crystal & symmetry & case & functional & remark & result & observed \\
\hline
TiGa$_{3}$AlO$_{8}$ & Cm & at 5 GPa & DD-PBE0+SOC & - & computed smallest direct gap 5.212 eV & - \\
PbCd$_{3}$STe$_{3}$ & P3m1 & - & DFT-LDA & - & energy of formation -0.3 eV per atom & - \\
Ti$_{2}$NbTaC$_{3}$ & R3m & - & GGA-PBEsol & - & lowest optical phonon at the zone centre (negative if imaginary) 85.98 cm⁻¹ & - \\
Pd$_{2}$ZrLaSb$_{2}$ & P-3m1 & - & GGA-PBEsol & without LO-TO splitting & top optical phonon 183 cm⁻¹ & - \\
LuKO$_{2}$ & P6$_{3}$/mmc & - & GGA-PBEsol & - & energy of formation -2.8 eV per atom & - \\
CdPtW & P4/nmm & -3% isotropic strain within the (001) plane & r²SCAN & - & density of states within about 0.2 eV of the Fermi level 0.383 states/eV per atom; energy relative to the unstrained cell 39.38 meV/atom; mean in-plane stress, positive in tension -12.93 GPa & - \\
W$_{2}$ZrTa$_{3}$ & P4/mmm & - & HSE & - & bulk modulus 195 GPa & - \\
VZrC & P2$_{1}$/m & cell parameters taken from NbVC & GAM & - & density of states within about 0.2 eV of the Fermi level 0.769 states/eV per atom & - \\
Ir$_{6}$TiHfSc$_{4}$ & C2/m & - & GGA-PBEsol & - & longitudinal speed of sound in a polycrystal 4.785 km/s; transverse speed of sound in a polycrystal 2.501 km/s; elastic Debye temperature 329.6 K & - \\
Ir$_{2}$Ti$_{3}$Si$_{3}$ & P-62m & - & GGA-PBEsol & - & resistivity at 300 K 56 μΩ cm & - \\
GaPdNb$_{6}$ & Pm-3 & - & DFT-LDA & - & density of states within about 0.2 eV of the Fermi level 1.542 states/eV per atom & - \\
hcp Pt & P63/mmc & - & HSE & - & volume 15 Å³ per atom & Pt (Fm-3m): volume = 15.08 Å³/atom (diffraction) \\
TeSeO$_{6}$ & R-3 & - & AFQMC & - & cohesive energy 3.221 eV/atom & - \\
hexagonal tantalum disilicide & - & - & GGA-PBEsol & - & lowest optical phonon at the zone centre (negative if imaginary) 105.4 cm⁻¹ & - \\
niobium monoarsenide & I4$_{1}$md & -1.2% isotropic strain within the (100) plane & r²SCAN & without LO-TO splitting & top optical phonon 272 cm⁻¹ & unstrained NbAs (body-centred tetragonal, non-centrosymmetric (C4v), I41md): highest zone-centre phonon = 275 cm⁻¹ (single crystal, 300 K, Raman spectroscopy) \\
lithium indium disulfide & P3m1 & - & GGA-PBEsol & - & elastic constant C13 25.92 GPa; elastic constant C33 83.22 GPa; elastic constant C44 4.88 GPa; Poisson's ratio (Hill average) 0.368 & - \\